- NaAsSeTe in P3m1: HSE06@PBE calculated smallest direct gap 0.923 eV
- Cr3FeO6 in R3, -1% biaxial strain in the (0001) plane: MACE-MPA-0 (machine-learned potential) energy relative to the unstrained cell 1.366 meV/atom, mean in-plane stress, positive in tension -2.313 GPa
- NaBS2 in P21/c, +2.25% biaxial strain in the (001) plane, other dimensions held: GGA-PBEsol mean distance to the nearest neighbour 2.048 Å, shortest distance from B to its first shell of neighbours 1.787 Å, longest distance from B to its first shell of neighbours 1.867 Å
- HgZn₂O₃ in R3: SevenNet-0+D3(BJ) (machine-learned potential) bulk modulus 109 GPa
- Ga2SeS, sheet, +2% biaxial strain in its plane: HSE06@PBE ionization potential 6.38 eV
- wurtzite CdO in P6₃mc, (112̄0) plane strained biaxially by +1%: GGA-PBE calculated band gap 0.00 eV [expt.: unstrained CdO (phase not stated): optical gap 2.1 eV (table mostly from optical gaps)]
- TiSi₅N₈ in R3̄m: MACE-MPA-0 (machine-learned potential) shear modulus (Hill average) 214.9 GPa, Young's modulus (Hill average) 518.4 GPa, elastic constant C11 596.0 GPa, elastic constant C12 143.6 GPa, elastic constant C13 134.8 GPa, elastic constant C33 630.6 GPa
- Nb4N in Pm-3m: AM05 volume 15.4 Å³/atom
- NiAs-type SnCu in P63/mmc, at 3 GPa: GGA-PBEsol resistivity times mean free path, ρλ (in the basal plane) 8.286 10⁻¹⁶ Ω m², resistivity times mean free path, ρλ (along c) 10.05 10⁻¹⁶ Ω m²
- RbNiCl3 in P63/mmc: PW91 largest spin moment on one atom 1.483 μB [expt.: ordered moment 1.3 μB (for Ni, at a low temperature, by neutron scattering)]
- rock-salt TiN in Fm-3m, -2% biaxial strain in the (001) plane: LDA volume 8.8 Å³/atom [expt.: unstrained TiN (Fm-3m): volume 9.51 Å³/atom (diffraction)]
- W3MoSe8, sheet, on the lattice of W3MoS8: HSE06@PBE ionization potential 5.17 eV